We ran PBE+D3(BJ) on substitutional P on the O site (next to 2 Cd and 4 Mg) in tetragonal Mg2CdZnO4 (space group P4/mmm) (site fraction 1/16) (remark: doubtful) and found that its cell spin magnetic moment is 0.259 μ_B and its largest single-site spin moment (m_max) is 0.071 μ_B.

When substitutional As on the S site (4-fold site) in a sheet of SrBiS2F (25% As doping) is calculated with GGA-PBEsol (remark: doubtful), the work function φ is 5.29 eV.

We ran PBE+D3(BJ) on a neutral Cu vacancy in Be4CuCd (space group F-43m) (24-atom cell) (remark: doubtful) and found that its DOS near E_F (about ±0.4 eV) is 0.142 states/eV per atom.

Experiment gives ZrTiSe4 (P2/m) a volume of 23.13 Å³/atom (diffraction). When ZrTiSe4 (space group P2/m) is calculated with PBE+D3(BJ), the cell volume per atom is 22.4 A^3/atom.

When an isolated sheet of PbS is calculated with HSE06 hybrid DFT, the E_vac − E_CBM is 2.80 eV.

Experimentally, KMnP (P4/nmm) has a volume of 22.77 Å³/atom (diffraction). When tetragonal KMnP (space group P4/nmm) is calculated with MACE-MPA-0 (machine-learned potential) (remark: not the ground state), the cell volume per atom is 25.7 A^3/atom.

We ran GGA-PBE on orthorhombic WMo (space group Cmmm) and found that its cell volume per atom is 16.0 A^3/atom.

When an isolated sheet of rhombohedral PbHgSe2 (space group R3m) (3 ML) is calculated with DFT-LDA, the energy of cleavage is 0.23 J/m².

As measured, ZrO2 (tetragonal, P42/nmc) has a mean surface energy of 0.9 J/m² (nanostructure, surface enthalpy, nanocrystalline samples, area from XRD crystallite size, oxide melt solution calorimetry). We ran GGA-PBEsol on the (101) surface of ZrO2 (space group P42/nmc) (8.8 Å film) and found that its surface energy σ is 1.16 J/m².

We ran DFT-LDA on a neutral Si vacancy (site 7 of 8) in SiGe (space group P21) (32-atom cell, Ge-rich) (remark: doubtful: it includes the strain energy of another functional's geometry) and found that its energy of formation is 3.05 eV.

We ran rev-vdW-DF2 on an isolated sheet of brucite-type H2FeO2 (2 ML) and found that its largest single-site spin moment (m_max) is 3.609 μ_B.

When the (11-20) surface of ZnSiN2 (space group R3m) (4.6 Å film) is calculated with GGA-PBEsol, the surface energy σ is 1.54 J/m².

We ran r2SCAN meta-GGA on neutral Ti on the Zr site in cubic Zr3TiN4 (space group Pm-3m) (32-atom supercell, referenced to the pure elements) and found that its energy of formation is 0.26 eV.

When the (111) facet of CaF2-type CoSi2 (t_film = 15.5 Å) is calculated with MACE-MPA-0 (machine-learned potential), the surface energy σ is 1.51 J/m².

We ran LAK on Fe substituting for Ni in breithauptite (NiSb) (space group P63/mmc) (25% Fe) and found that its DOS near E_F (about ±0.4 eV) is 0.629 states/eV per atom.

When the (11-20) facet of rhombohedral Pb2SSe (space group R-3m) (t_film = 6.5 Å) is calculated with GGA-PBE, the surface energy σ is 0.52 J/m².

We ran r2SCAN meta-GGA on the (111) facet of L12 Fe3Pd (space group Pm-3m) (t_film = 4.3 Å) (remark: doubtful: it includes the strain energy of another functional's geometry) and found that its surface energy σ is 1.99 J/m².

When Al3GaN4 (space group Cm) is calculated with DFT-LDA, the hole effective mass (harmonic mean over directions) is 0.681 m_e.

When orthorhombic AlGa3As2N2 (space group Fmm2) is calculated with PET-OMat-S (machine-learned potential), the cell volume per atom is 16.9 A^3/atom.

We ran r2SCAN+D3(BJ) on the (100) facet of tetragonal SrAuSi3 (space group I4mm) (t_film = 6.6 Å) and found that its DOS near E_F (about ±0.2 eV) is 0.451 states/eV per atom.

We ran GGA-PBE on tetragonal KNa3Ga6 (space group I4mm) (remark: doubtful: it includes the strain energy of another functional's geometry) and found that its formation enthalpy is -0.08 eV/atom.

When monoclinic HfZr2Ti3N6 (space group C2/m) is calculated with optB88-vdW (remark: doubtful: it includes the strain energy of another functional's geometry), the formation enthalpy is -2.13 eV/atom.

We ran GGA-PBE on the (11-20) facet of rhombohedral Y2Ni2SiTe (space group R3m) (t_film = 6.4 Å) (remark: doubtful: it includes the strain energy of another functional's geometry) and found that its surface energy σ is 1.20 J/m².

When the (100) surface of CoCu4 (space group C2/m) (11.0 Å film) is calculated with GGA-PBEsol, the ⟨d_NN⟩ is 2.460 Å, the film thickness measured between the outermost atomic centers is 10.03 Å and the separation of the closest pair of atoms is 2.443 Å.

We ran GGA-PBE on a neutral vacancy on the Al sublattice in triclinic In2GaAlSb4 (space group P1) (32-atom supercell, referenced to the pure elements) and found that its energy of formation is 2.30 eV.

When the (010) facet of orthorhombic GaTaO4 (space group Pmc21) (t_film = 10.0 Å) is calculated with GGA-PBE, the surface energy σ is 0.31 J/m².

When substitutional Zn on the Pt site in orthorhombic PtAgCuIn (space group Pmmm) (25% Zn doping) is calculated with r2SCAN meta-GGA (remark: doubtful: the k-mesh, or the interpolation on it, may be too coarse), the DOS near E_F (about ±0.4 eV) is 0.311 states/eV per atom.

When Li3InGa (space group R3m) is calculated with PET-OMat-S (machine-learned potential), the bulk modulus is 35 GPa.

We ran PBE+D3(BJ) on an isolated sheet of monoclinic SnPtS2Se2 (space group C2/m) (2 ML) and found that its ⟨d_NN⟩ is 2.483 Å, its thickness d from the bottommost to the topmost atom is 8.853 Å and its average layer-to-layer distance is 5.700 Å.

When the (001) facet of monoclinic MoCrSiGe (space group P21) (t_film = 4.8 Å) is calculated with GGA-PBEsol, the DOS near E_F (about ±0.2 eV) is 0.718 states/eV per atom, the spin polarization near the Fermi level is 39.74 % and the largest single-site spin moment (m_max) is 1.814 μ_B.

When Al2TeSe (space group R3m) is calculated with r2SCAN+rVV10, the hole effective mass (harmonic mean over directions) is 0.357 m_e.

When the (100) facet of orthorhombic Co3Pd (space group Imm2) (t_film = 6.4 Å) is calculated with GGA-PBEsol, the surface energy σ is 2.52 J/m².